Simulation summary

According to r2SCAN meta-GGA, Ga₂Ni₄Ti₃ [R3̄m] has a mean atomic volume of 13.7 Å^3/atom. According to r2SCAN meta-GGA, Fe₄Pt₅Zn [C2/m] has a crystallographic density Dx of 14.99 g cm⁻³, a formation energy ΔEcp relative to the most competing phases of 22 meV atom⁻¹, a cohesive energy of 5.23 eV/atom and a density of states at the Fermi level of 0.61 per eV per atom. According to r2SCAN meta-GGA, a neutral O vacancy (V_{O}) in disodium hexatitanate [C2/m] (in the oxygen-rich limit) has an E_f of 5.43 eV. According to r2SCAN+rVV10, the InNaSe₂ (2 1 1) surface [I4̄2d] has a surface energy per unit area of 0.52 J m-2. According to HSE06 hybrid DFT, B₂Ba₂CdO₆ [C2/m] has a theoretical minimum direct band gap of 5.04 eV. According to r2SCANh, Ag₂CdO₄Si [I4̄] has an E_form of -1.48 eV/atom. At the r2SCAN+rVV10 level, GaRhY₂ [P2₁/m] shows an E_form of -0.77 eV/atom. According to r2SCAN meta-GGA, InV₇ [I4/mmm] has a modulus of elasticity in shear of 70 GPa and a Young's modulus of elasticity of 178 GPa. At the r2SCAN meta-GGA level, the Co₂Ni₅ (0 1 0) surface [C2/c] shows a surface energy per unit area of 2.31 J m-2. At the r2SCAN+rVV10 level, SSe₂Zr [P2₁/m] shows a modulus of elasticity in shear of 23 GPa and a Young's modulus of elasticity of 59 GPa. According to a search for surface states (r2SCAN), O₈Pb₆Sn [F4̄3m] has a theoretical intrusion of empty surface bands into the bulk gap of 0.00 eV, a theoretical extent of occupied surface states into the band gap of 0.27 eV and a theoretical total in-gap energy width of surface states of 0.27 eV. According to r2SCAN meta-GGA, BaO₁₀Sc₂Si₃ [P2₁/m] has a bulk modulus B of 118 GPa. At the HSEsol level, Cd2Zn2TeSe3 [C2] shows a theoretical band gap of 1.68 eV. According to r2SCAN+rVV10, zirconium silicon telluride [P4/nmm] has a mean atomic volume of 22.4 Å^3/atom. When it is measured, the volume is 21.66 Å³/atom (295 K, diffraction). At the r2SCAN meta-GGA level, the NTaTi (1 1 1̄) surface [P2/m] shows a surface energy per unit area of 2.57 J m-2. At the r2SCAN+rVV10 level, CuGaSe₃Zn [C222₁] shows a mean atomic volume of 21.8 Å^3/atom. At the r2SCAN meta-GGA level, the (100) surface of Cr5Si3 [I4/mcm] shows a surface energy per unit area of 1.87 J m-2. At the r2SCAN meta-GGA level, Cl in an interstitial position (Clᵢ) in O₁₀Sr₄Ti₃ [I4/mmm] (remark: with one O atom pushed out of its site, with the framework broken) shows a Cl binding energy (one added atom) of -2.16 eV. At the r2SCAN meta-GGA level, Ac₂CdZn [Fm3̄m] shows a net magnetization of 0.00 μB per atom. At the r2SCAN meta-GGA level, the (10-2) surface of BiScSe3 [P21/m] shows a surface energy per unit area of 0.30 J m-2. At the r2SCAN meta-GGA level, H in an interstitial position (Hᵢ) in Mg₃MoO₆ [R3] shows a H binding energy (one added atom) of -0.34 eV, a relaxation volume of one H interstitial of 4.0 Å^3 and a change in total magnetic moment of the cell on adding one H atom of 1 μB. According to r2SCAN meta-GGA, N₈Sc₅Ti₃ [R3̄m] has a mean atomic volume of 10.5 Å^3/atom. At the a hydrogen-like model (on r2SCAN's band mass) level, Ga in an interstitial position (Gaᵢ) in beta-triboron silicide (remark: a hydrogen-like estimate) shows a donor energy level below the bottom of the conduction band of 0.05 eV. According to r2SCAN meta-GGA, the (114) surface of Pd4Au3In [I4/mmm] (remark: on (114), next to Au, In and Pd) has a r2SCAN dissociative adsorption energy of O₂ (adjacent fragments) of -0.56 eV.